Simulation summary

Within PBEsol, Ga2GeO5 (Pnnm) (at 5 GPa) is found to have a mean atomic volume of 11.9 Å³/atom.

Within PBEsol, Pb2MgZnSe4 (Pmmm) is found to have a mean atomic volume of 24.4 Å³/atom.

ScCr2AlO6 (scandium chromium aluminum oxide) (R3, rhombohedral) was studied in HSEsol, where its mean atomic volume equals 9.6 Å³/atom.

Within LDA, InAl2P2Bi (Imm2, orthorhombic) is found to have a mean atomic volume of 24.7 Å³/atom.

AsNS2F6 (C2/m) (at 4 GPa) was studied in PET-OMat-S+D3(BJ) (machine-learned potential), where its mean atomic volume equals 13.7 Å³/atom.

Within PET-OMat-S (machine-learned potential), ZrGeSi4N8 (I-4) is found to have a mean atomic volume of 11.0 Å³/atom.

barium hexaboride (Pm-3m, cubic) was studied in optB88-vdW, where its mean atomic volume equals 11.2 Å³/atom. As measured, it has a volume of 11.11 Å³/atom (diffraction).

SnHg3S4 (tin mercury sulfide) (P-43m, cubic) was studied in r2SCAN, where its mean atomic volume equals 27.8 Å³/atom.